orthorhombic BaSr<sub>2</sub>Zn<sub>4</sub> (space group Immm) was studied in r2SCAN, where its partial DOS of Ba 5d states at E<sub>F</sub> per eV and Ba atom equals 1.41, its partial DOS of Sr 4d states at E<sub>F</sub> per eV and Sr atom equals 0.92 and its partial DOS of Zn 3d states at E<sub>F</sub> per eV and Zn atom equals 0.005.
As measured, P (black phosphorus, Cmce) has a hole mass of 0.076 m_e (single crystal, along c, far-infrared cyclotron resonance). As measured, P (black, Cmce) has a hole mass of 0.26 m_e. trigonal phosphorus (P) (space group P-3m1) was studied in r²SCAN+rVV10, where its effective hole mass parallel to the ab plane equals 4.2 m_0 and its hole effective mass along c equals 0.20 m_0.
MnCo2Ni5 (space group Fmm2) was studied in r2SCAN, where its total magnetic moment per atom equals 1.38 μB/atom.
Ti8AuSn2 (space group C2/m) was studied in r2SCAN, where its average net Bader charge per Ti atom equals 0.59 e, its average net Bader charge per Au atom equals -1.80 e and its average net Bader charge per Sn atom equals -1.47 e.
Within r2SCAN, tetragonal Rh<sub>2</sub>NbGe (space group I4/mmm) is found to have a Ge 4p PDOS per atom integrated over occupied states of 2.9 and a centre of gravity of the occupied Ge 4p states with respect to the Fermi energy of -4.40 eV.
CoSc6Br10 (space group P-1) was studied in r²SCAN+rVV10, where its conduction-band effective mass equals 47.00 m_0.
rhombohedral Na<sub>4</sub>NiMn<sub>3</sub>S<sub>8</sub> (space group R-3m) was studied in r2SCAN, where its Ni 3d PDOS per atom integrated over occupied states equals 8.4, its centre of gravity of the occupied Ni 3d states with respect to the Fermi energy equals -2.42 eV, its Mn 3d PDOS per atom integrated over occupied states equals 5.2, its centre of gravity of the occupied Mn 3d states with respect to the Fermi energy equals -3.67 eV, its S 3p PDOS per atom integrated over occupied states equals 4.9 and its centre of gravity of the occupied S 3p states with respect to the Fermi energy equals -3.22 eV.
Within r²SCAN+rVV10, monoclinic Cs<sub>8</sub>Au<sub>3</sub>I<sub>4</sub> (space group C2/m) is found to have a m<sub>e</sub>* along b of 0.62 m_0, a conduction-band effective mass at 18° from the c axis of 1.2 m_0 and an electron effective mass m* along a direction tilted 18° from the reciprocal axis a* of 1.8 m_0.
AgIrSbO6 (space group P-31c) was studied in r2SCAN, where its total DOS at the Fermi energy calculated with SOC equals 0.26 per eV per atom.
Within r2SCAN, monoclinic La<sub>3</sub>SbO<sub>3</sub> (space group C2/m) is found to have a heat of formation of -3.09 eV atom⁻¹.
Within r2SCAN, hexagonal Nb<sub>2</sub>Cr<sub>3</sub>Si (space group P6<sub>3</sub>/mmc) is found to have an unscreened plasma frequency of 2.68 eV, a r.m.s. Fermi speed of 3.12 ×10⁵ m/s, a ρλ of 22.3 ×10⁻¹⁶ Ω m², a minimum plasma frequency of 2.63 eV, a maximum Drude plasma frequency of 2.79 eV and a best-axis ρλ of 20.0 ×10⁻¹⁶ Ω m².
As measured, Ba2ZnReO6 (Fm-3m) has a saturation moment per atom of 0.024 μB (powder, 2 K, SQUID magnetometry). double perovskite Ba<sub>2</sub>ZnReO<sub>6</sub> was studied in r²SCAN+SOC, where its magneto-crystalline anisotropy energy density K<sub>MCA</sub> equals -14.3 MJ/m³, its E<sub>MCA</sub> equals -12 meV per magnetic atom and its spin magnetization equals 0.09 T.
hexagonal CePdAs (space group P6<sub>3</sub>/mmc) was studied in r2SCAN, where its ε″ (interband, 0.5 eV) equals 11, its ε″ (interband, 0.75 eV) equals 4.6, its ε″ (interband, 1 eV) equals 3.5, its ε″ (interband, 1.25 eV) equals 4.7, its ε″ (interband, 1.5 eV) equals 26 and its ε″ (interband, 2 eV) equals 22.
orthorhombic AgInF<sub>4</sub> (space group Cmmm) was studied in r2SCAN, where its average net Bader charge per Ag atom equals 0.83 e, its average net Bader charge per In atom equals 2.18 e and its average net Bader charge per F atom equals -0.75 e.
Within r²SCAN+rVV10, CsNa2PuCl6 (space group R3) is found to have a heat of formation of -2.31 eV atom⁻¹.
Within r2SCAN, orthorhombic Ca<sub>2</sub>Cu<sub>3</sub> (space group Cmce) is found to have a Cu 3d PDOS per atom integrated over occupied states of 9.8 and a centre of gravity of the occupied Cu 3d states with respect to the Fermi energy of -3.11 eV.